Simulation summary

## NiIn (space group Cmmm), at 9 GPa
r²SCAN results
density of states within about 0.4 eV of the Fermi level: 0.429 states/eV per atom

## LaRuIrAsP (space group C2221)
r2SCAN+SOC results
density of states within about 0.4 eV of the Fermi level: 0.465 states/eV per atom

## tetragonal Pd9CuSn2 (space group P4/mmm, tetragonal), uniaxial strain ∥ [110]: +1%
SOGGA results
density of states within about 0.4 eV of the Fermi level: 0.825 states/eV per atom

## β-NbPt3, -1.2% (010) biaxial strain
r²SCAN results
density of states within about 0.4 eV of the Fermi level: 0.465 states/eV per atom
energy relative to the unstrained cell: 7.063 meV/atom
mean in-plane stress, positive in tension: -6.024 GPa

## trigonal Zr3IrCo2 (space group P-3m1, trigonal)
r2SCAN-L results
density of states within about 0.4 eV of the Fermi level: 0.656 states/eV per atom
spin polarisation near the Fermi level: 32.49 %
largest spin moment on one atom: 1.411 μB

## orthorhombic ZrPd6Ga (space group Amm2, orthorhombic), +0.5% (001) biaxial strain
HISS results
density of states within about 0.4 eV of the Fermi level: 0.185 states/eV per atom

## hexagonal TaW3Se8 (space group P-6m2, hexagonal), uniaxial strain ∥ [11-20]: -1%
HSE06+D3(BJ) results
density of states within about 0.4 eV of the Fermi level: 0.150 states/eV per atom

## tetragonal Pt9AuSn2 (space group P4/mmm, tetragonal), +3% (001) biaxial strain
v2-sregTM results
density of states within about 0.4 eV of the Fermi level: 0.816 states/eV per atom

## rhombohedral Ag8In3Sb (space group R3m, rhombohedral)
GGA-PBEsol results
remark: doubtful: the k-mesh, or the interpolation on it, may be too coarse
density of states within about 0.4 eV of the Fermi level: 0.275 states/eV per atom

## monoclinic NbCo3NiAg (space group Cm, monoclinic), Cm ordering, 33% unlike pairs
r²SCAN results
density of states within about 0.4 eV of the Fermi level: 0.896 states/eV per atom
spin polarisation near the Fermi level: -42.45 %
largest spin moment on one atom: 1.797 μB

## orthorhombic Mn4FeCoAl6 (space group Amm2, orthorhombic)
HSE results
density of states within about 0.4 eV of the Fermi level: 0.278 states/eV per atom
spin polarisation near the Fermi level: -36.62 %
largest spin moment on one atom: 3.918 μB

## monoclinic TaNb2Co2Al7 (space group Cm, monoclinic), uniaxial strain ∥ [010]: +0.75%
LDA results
density of states within about 0.4 eV of the Fermi level: 0.673 states/eV per atom

## monoclinic Sc3Ti3P2As3Sb (space group Cm, monoclinic)
rev-vdW-DF2 results
density of states within about 0.4 eV of the Fermi level: 0.457 states/eV per atom

## orthorhombic SrCaNb2O6 (space group Pmn21, orthorhombic), +2.25% strain along [010], no Poisson relaxation
r²SCAN results
density of states within about 0.4 eV of the Fermi level: 0.307 states/eV per atom
energy relative to the unstrained cell: 4.712 meV/atom
uniaxial stress, positive in tension: 5.727 GPa

## α-titanium aluminum carbide 312, -2% (11-20) biaxial strain
GGA-PBEsol results
density of states within about 0.4 eV of the Fermi level: 0.315 states/eV per atom
energy relative to the unstrained cell: 12.28 meV/atom
mean in-plane stress, positive in tension: -8.175 GPa

## LaFeO3 (space group R-3c), spins parallel
PBEsol+SOC results
density of states within about 0.4 eV of the Fermi level: 0.553 states/eV per atom
largest spin moment on one atom: 2.587 μB
largest orbital moment on one atom, in size: 0.057 μB
experiment: LaFeO3 (orthorhombic perovskite, Pnma): ordered moment = 4.6 μB (for Fe)

## tetragonal Ca7As3O2 (space group I4/mmm, tetragonal)
r²SCAN results
density of states within about 0.4 eV of the Fermi level: 0.427 states/eV per atom
shear modulus (Hill average): 37.09 GPa
Young's modulus (Hill average): 92.60 GPa
elastic constant C11: 114.6 GPa
elastic constant C12: 35.92 GPa
elastic constant C13: 39.54 GPa

## tetragonal Co2Ni9As (space group P4/mmm, tetragonal)
r²SCAN results
density of states within about 0.4 eV of the Fermi level: 0.963 states/eV per atom
spin polarisation near the Fermi level: -65.81 %
largest spin moment on one atom: 2.050 μB

## cubic CaIn5O8 (space group F-43m, cubic), at a pressure of 15 GPa
MS-B86bl results
density of states within about 0.4 eV of the Fermi level: 0.079 states/eV per atom

## orthorhombic TaTiIr10 (space group Pmmm, orthorhombic)
LDA results
density of states within about 0.4 eV of the Fermi level: 0.772 states/eV per atom

## Ta3WAs4 (space group Cm)
LDA results
density of states within about 0.4 eV of the Fermi level: 0.413 states/eV per atom

## orthorhombic Fe12Al3Ga (space group Imm2, orthorhombic), opposite spins on successive (010) layers
r²SCAN results
density of states within about 0.4 eV of the Fermi level: 0.882 states/eV per atom
spin polarisation near the Fermi level: -0.56 %
largest spin moment on one atom: 2.271 μB

## trigonal Ta3Nb2CrC6 (space group P3m1, trigonal), uniaxial strain ∥ [1-100]: -1.5%
r²SCAN results
density of states within about 0.4 eV of the Fermi level: 0.305 states/eV per atom
spin polarisation near the Fermi level: -0.44 %
largest spin moment on one atom: 2.154 μB

## monoclinic PtPdCo6Si4 (space group Pm, monoclinic)
r²SCAN results
density of states within about 0.4 eV of the Fermi level: 0.479 states/eV per atom
spin polarisation near the Fermi level: -35.73 %
largest spin moment on one atom: 1.345 μB